Calculated properties

Formula, Symmetry, Method, V/N [Å³/atom], expt.
CuAcOS, #129, r2SCAN, 18.2, -
Li4B9S9, #2, r2SCAN, 17.6, -
SnSr4Se5, #79, r²SCAN+rVV10, 30.0, -
Ba3Al4, Immm, r2SCAN, 35.6, -
Ba2Sr2BiSbO, I4mm, r²SCAN+rVV10, 33.2, -
CoZr4Ge, #124, r2SCAN, 19.3, -
Al3La2Ge, #25, r2SCAN, 24.6, -
CuLuS2, #62, r2SCAN, 19.7, volume 20.06 Å³/atom (diffraction)
MgCe2Rb3Se6, #12, r²SCAN+rVV10, 30.6, -
Ir5Fe2Mn, #55, r2SCAN, 13.6, -
Ni2PtBi6, P-31m, r²SCAN+rVV10, 24.6, -
PuAgRbTeSe2, #11, r²SCAN+rVV10, 30.9, -
ZnCoSc4, #15, r2SCAN, 20.3, -
C4H6S4, P21/c, r²SCAN+rVV10, 12.5, "volume 13.47 Å³/atom (293 K, diffraction)"
Pd4Ca4Si3, #15, r2SCAN, 19.9, -
BiLa4Sb2P, #10, r²SCAN+rVV10, 33.4, -
USc2Cs3Se6, #12, r²SCAN+rVV10, 30.5, -
Ta2Mg2CuO8, #15, r²SCAN+U, 11.1, -
CdPd2Ca2, #71, r2SCAN, 22.6, -
GaRuCoHf, #216, r2SCAN, 14.2, -
NiY2Si, #11, r2SCAN, 21.4, -
Ba2MnB2O6, #166, r²SCAN+U, 12.9, -
C8H6Br4, #2, r²SCAN+rVV10, 14.3, "volume 14.70 Å³/atom (100 K, diffraction)"
FrRb4F5, C2/m, r2SCAN, 23.7, -